Simulation summary

RuO4 [C2/c], +1.6% uniaxial strain along [001] by rev-vdW-DF2 → strain energy 0.023 meV/atom, uniaxial stress (tension positive) 0.281 GPa
Ga4P3As [Cm] by GFN1-xTB (tight binding) → V/N 23 Å3/atom
Nb2NAsO [No. 10], under an applied pressure of 4 GPa by GGA-PBEsol → distance from N to its farthest first-shell neighbor 2.033 Å, volumetric strain -2.928 %
V8Ni3Co [No. 221] by GGA-PBE → magnetic moment 0.1 μ_B/atom
gold monosulfide (AuS) [No. 216] by MACE-MPA-0 (machine-learned potential) → V/N 23 Å3/atom
Pt4SSe4Te3 [No. 156], ε_biax = +1.5% in the (0001) plane by PBE+D3(BJ) → a 3.918 Å, lattice parameter c 19.07 Å, mass per unit volume 9.897 g/cc, average nearest-neighbor distance 2.591 Å, distance from tellurium to the closest atom in its first coordination shell 2.643 Å, distance from Te to its farthest first-shell neighbor 2.679 Å
Ni5Co4Fe3 [No. 10], [001], [010] shear strain component = +3% by GGA-PBEsol → computed E_g 0.0 eV
VMg2O4 [No. 227], NM calculation by PBE+U (remark: doubtful: the average over energy may be far from the value at the Fermi level itself, and can even change the other way) → density of electronic states g(E) within roughly 0.4 eV on either side of the Fermi level 0.602 states/eV per atom
Sn2SrCaO6 [No. 25] by GGA-PBE (remark: without LO-TO splitting) → highest phonon wavenumber at q = 0 (without LO–TO splitting) 724 cm⁻¹
W3NbS4Se4 [No. 6], +1.5% [010] uniaxial strain by r2SCAN+D3(BJ) → a 5.644 Å, lattice constant b 3.325 Å, lattice parameter c 12.63 Å, mass per unit volume 7.627 g/cc, average nearest-neighbor distance 2.449 Å, distance from niobium to the closest atom in its first coordination shell 2.438 Å
NiCu4 [R-3m] by MS2 (remark: doubtful: it includes the strain energy of another functional's geometry) → E_form 0.0 eV atom⁻¹
Pb3S2Se [No. 8] by HSE06@PBE → computed E_g 0.8 eV
ordered Si2.5Ge0.5C2 [No. 160], under an applied pressure of 5 GPa by revTPSS → density of electronic states g(E) within roughly 0.2 eV on either side of the Fermi level 0.229 states/eV per atom
Ga2In4As3Sb3 [No. 38], under an applied pressure of 3 GPa by PET-OMAD-S (machine-learned potential) → V/N 23 Å3/atom
GeSi11 [No. 115], ε_biax = +1.2% in the (001) plane by GFN1-xTB (tight binding) → V/N 22 Å3/atom
BaSrZr2O6 [P4/mmm] by GGA-PBE → E_form -3.3 eV atom⁻¹
hexagonal Mn5Si3 by GGA-PBE → density of electronic states g(E) within roughly 0.4 eV on either side of the Fermi level 0.920 states/eV per atom, spin polarisation near the Fermi level -0.29 %, largest single-site spin moment (m_max) 2.765 μB; vs observed: ordered moment = 2.3 μB (for Mn, the largest of the sites' moments)
AlBiPAs [No. 25] by SevenNet-l3i5 (machine-learned potential) → V/N 28 Å3/atom
SnSi5 [P3m1], +2.4% shear strain between [0001] and [11-20] by r²SCAN → lowest optical-branch frequency at the BZ center (negative for an imaginary mode) 71.61 cm⁻¹
SrCd3F8 [Pm-3m], at 6 GPa by PW91 → computed E_g 3.6 eV
ordered Hf0.75Zr0.25O2 [No. 115] by SevenNet-0 (machine-learned potential) → V/N 11 Å3/atom
MnAuSb [No. 119], same cell size and shape as CuMnSb by AM05 → magnetic moment 0.0 μ_B/atom
NiAl2 [Immm] by PW91 → density of electronic states g(E) within roughly 0.2 eV on either side of the Fermi level 0.263 states/eV per atom, average Fermi velocity 7.799 10⁵ m/s
CuF2, sheet by GGA-PBE → E_vac − E_VBM 7.6 eV
Ge2SiN4 [No. 11], +3% equibiaxial strain in (001), other strain components zero by LDA (remark: doubtful) → strain energy 30.37 meV/atom
CaF2-type platinum dialuminide by WC → c44 42.53 GPa, Poisson's ratio (Hill) 0.362, v_L (polycrystal) 4.787 km/s, S-wave velocity of the polycrystalline material 2.224 km/s, Debye temperature Θ_D from the average sound velocity 288.1 K
CdSrOS [No. 160], under an applied pressure of 4 GPa by GGA-PBE → computed minimum direct band gap 1.554 eV
Pb3GeTeSe3 [Cm] by MACE-MPA-0 (machine-learned potential) → lowest optical-branch frequency at the BZ center (negative for an imaginary mode) 16.18 cm⁻¹
SnSi4 [Cm], +2.4% biaxial strain in the (001) plane, other dimensions held by GFN1-xTB (tight binding) → strain energy 13.31 meV/atom, average in-plane normal stress (+ tensile, − compressive) 3.450 GPa
InGaAlSb3 [Imm2], -1% uniaxial strain along [001] by mBJ → computed E_g 0.9 eV
Ga3In3S2Se4, two-dimensional structure by PBE+D4 (remark: doubtful) → E_vac − E_VBM 6.0 eV
Cd6SSe2Te3 [P3m1], on the lattice of Hg6SSe2Te3 by LDA → computed E_g 0.0 eV